{"formula": "Zr3Hf2AlC2", "sg": "P3m1", "case": "on the lattice of Zr3Ta2AlC2", "xc": "OFR2", "calculated E_gap [eV]": 0.00}
{"formula": "orthorhombic Mo2ZrTaP4", "sg": "#25", "case": "keeping the TaNbMo2P4 lattice", "xc": "HSE06", "calculated E_gap [eV]": 0.00}
{"formula": "stishovite (SiO2)", "sg": "P42/mnm", "case": "-1% uniaxial strain along [100]", "xc": "B1WC", "calculated E_gap [eV]": 7.38, "lab value": "unstrained SiO2 (P42/mnm): optical gap 8.75 eV (single crystal, 290 K, optical absorption threshold)"}
{"formula": "trigonal Ta2SrO6", "sg": "#162", "case": "keeping the BaTa2O6 lattice", "xc": "HSE06", "calculated E_gap [eV]": 5.50, "lab value": "unstrained Ta2SrO6 (Pnma): band gap 4.4 eV (powder, diffuse-reflection absorption spectroscopy)"}
{"formula": "cubic Cu4PdAs", "sg": "#216", "xc": "PBEsol", "calculated E_gap [eV]": 0.00}
{"formula": "orthorhombic Hg3ZnSe2Te2", "sg": "#35", "xc": "HSE06", "calculated E_gap [eV]": 0.35}
{"formula": "trigonal Zn3HgCd2S6", "sg": "#156", "case": "+2% isotropic strain within the (10-10) plane", "xc": "HSE06", "calculated E_gap [eV]": 1.70}
{"formula": "monoclinic PbSnSr2Br8", "sg": "#12", "xc": "r2SCAN+rVV10", "calculated E_gap [eV]": 2.96}
{"formula": "tetragonal Ga4Pt3Ca", "sg": "#123", "case": "keeping the SrPt3Ga4 lattice", "xc": "PBEsol", "calculated E_gap [eV]": 0.00}
{"formula": "hexagonal AlCu2Hf", "sg": "#194", "case": "keeping the TiCu2Al lattice", "xc": "r2SCAN", "calculated E_gap [eV]": 0.00}
{"formula": "HgSiF6", "sg": "R-3", "xc": "AM05", "calculated E_gap [eV]": 3.28}
{"formula": "tetragonal ZnPd3Ag2", "sg": "#123", "xc": "HSE06", "calculated E_gap [eV]": 0.00}